Calculated properties

| compound | symmetry | case | functional | remark | result | measured |
|---|---|---|---|---|---|---|
| IrAgNiCo | Pmm2 | - | r2SCAN | - | longest Ni bond length in the first coordination shell 3.044 angstrom | - |
| BaFeSeO6 | P312 | - | PBEsol | - | E_form -1.55 eV atom⁻¹ | - |
| AlGa₄BSb₆ | P3m1 | - | r2SCAN0 | doubtful | calculated direct gap E_g,dir 0.415 eV | - |
| ordered Sc₂Te₀.₅Se₂.₅ | C2 | - | PBEsol | doubtful | ε_s 27.3 | - |
| AuPd | C2/m | - | PBEsol | - | frequency of the lowest Γ-point optical mode (negative values denote imaginary frequencies) 74.85 cm-1 | - |
| CrGeN₂ | P6₃/mmc | - | PBEsol+SOC | - | calculated bandgap energy 0.00 eV | - |
| B19 PdTi | - | - | PET-MAD-S 1.6 (machine-learned potential) | - | volume 15.4 Å3/atom | PdTi (Pm-3m): volume = 16.08 Å³/atom (diffraction) |
| CaPtPb2O6 | Cmmm | +4.5% uniaxial strain along [100], other dimensions held | r2SCAN | - | strain energy per atom 19.75 meV atom⁻¹; σ (uniaxial, tension positive) 9.489 GPa | - |
| MgLi₂Br₄ | Cmmm | [100], [001] shear strain component = +1.5% | PBEsol | - | calculated direct gap E_g,dir 4.519 eV | - |
| Ca4La4IrRu | I4/mmm | -0.5% biaxial strain in the (001) plane | r2SCAN | without LO-TO splitting | highest-frequency Γ mode without LO–TO splitting 208 cm-1 | - |
| LaHgHfP3 | P21/m | on the lattice of LaHgHfAs3 | HSE06 | - | calculated bandgap energy 0.00 eV | - |
| Pt₂MgSi₂ | C2/m | - | PBEsol | - | E_form -0.73 eV atom⁻¹ | - |